Simulation summary

When rock-salt AgBr (Fm-3m) (+1% biaxial strain in the (111) plane) is calculated with PET-MAD-S 1.6+D3(BJ) (machine-learned potential) (remark: without LO-TO splitting), the ω_max(Γ) is 87 cm⁻¹. In experiments on unstrained AgBr (Fm-3m), the highest zone-centre phonon is 79 cm⁻¹ (290 K, far-infrared reflection). We ran DFT (PBE) on SnSiGe2 (P3m1) (+3% biaxial strain in the (0001) plane) (remark: without LO-TO splitting) and found that its ω_max(Γ) is 330 cm⁻¹. When TiMo (Cmmm) ([010] axis strained by +1%, remaining dimensions unchanged) is calculated with DFT (PBE) (remark: without LO-TO splitting), the ω_max(Γ) is 225 cm⁻¹. When macedonite (PTO) is calculated with DFT (PBE) (remark: doubtful: it relaxed to a cell whose proportions differ from the given one's by over 8%; without LO-TO splitting), the ω_max(Γ) is 759 cm⁻¹. Experimentally, it has a highest zone-centre phonon of 794 cm⁻¹ (tetragonal, single crystal, A1(LO3) mode, Raman). When ilmenite-type lithium tantalate is calculated with r2SCAN meta-GGA (remark: without LO-TO splitting), the ω_max(Γ) is 793 cm⁻¹. We ran PET-OMat-S (machine-learned potential) on CeCu3GaAl (P2/m) (remark: without LO-TO splitting) and found that its ω_max(Γ) is 342 cm⁻¹. We ran MEAM (force field) on cubic niobium monocarbide (1.5 GPa) (remark: without LO-TO splitting) and found that its ω_max(Γ) is 531 cm⁻¹. Measurements on NbC (Fm-3m) at ambient pressure find a zone-centre TO phonon of 17 THz (zone-centre optical mode, TO and LO not distinguished). When zincblende zinc(II) selenide (F-43m) (-3% biaxial strain parallel to (001)) is calculated with DFT (PBEsol) (remark: without LO-TO splitting), the ω_max(Γ) is 223 cm⁻¹. Measurements on unstrained ZnSe (zinc blende, F-43m) find a highest zone-centre phonon of 205 cm⁻¹ (powder, 300 K, Raman scattering).